DFT results

FeCr2O4 (iron(II) chromite) [I41/amd, tetragonal]; HSE06; theoretical band-gap energy 2.72 eV [experimental value: FeCr2O4 (Fddd): band gap 2.5 eV (single crystal, 10 K, optical conductivity onset from reflectivity)]
InZr4C2Sb [P-6m2, hexagonal]; r2SCAN; energy width ΔE of the hyperbolic window 0.00 eV; mean interband ε″ (800–2500 nm) 35
Cd5B3O9F [Cm, monoclinic]; r2SCAN; average Bader volume of Cd 14.4 Å^3; average Bader volume of B 1.6 Å^3; average Bader volume of O 13.9 Å^3; average Bader volume of F 14.4 Å^3
Zn2Ru2La2C [C2/m, monoclinic]; r2SCAN; absorption cross section per unit volume of a small sphere in water from 400 to 700 nm 15 μm²/μm³; absorption cross section per unit volume of a small sphere in water from 700 to 1350 nm 5.4 μm²/μm³
VMgAsO6 [P-31c, trigonal]; r2SCAN; electron DOS effective mass 1.9 m_e; NC (300 K) 6.4e+19 per cm³; energy separation to the next conduction band 0.00 eV; hole effective mass 2.4 m_e; hole DOS mass mdh 8.9 m_e; effective density of states at the valence band edge at 300 K 6.6e+20 per cm³
GaPd6Sb2 [P-62m, hexagonal]; r2SCAN; spectral reflectance R(λ) at 450 nm 53 %; spectral reflectance R(λ) at 550 nm 61 %; spectral reflectance R(λ) at 633 nm 60 %; spectral reflectance R(λ) at 650 nm 59 %
Bi4Au3AgBa2 [P-4m2, tetragonal]; r2SCAN+rVV10; orbital-resolved DOS at EF for Ba 5d (eV⁻¹ per Ba atom) 0.29; orbital-resolved DOS at EF for Ag 4d (eV⁻¹ per Ag atom) 0.076; orbital-resolved DOS at EF for Au 5d (eV⁻¹ per Au atom) 0.13; orbital-resolved DOS at EF for Bi 6s (eV⁻¹ per Bi atom) 0.021; orbital-resolved DOS at EF for Bi 6p (eV⁻¹ per Bi atom) 0.54
La2NiPt3Sb4 [P-4m2]; r2SCAN; imaginary part of the dielectric constant due to interband transitions at 0.5 eV 67; imaginary part of the dielectric constant due to interband transitions at 0.75 eV 47; imaginary part of the dielectric constant due to interband transitions at 1 eV 23; imaginary part of the dielectric constant due to interband transitions at 1.25 eV 18; imaginary part of the dielectric constant due to interband transitions at 1.5 eV 17; imaginary part of the dielectric constant due to interband transitions at 2 eV 17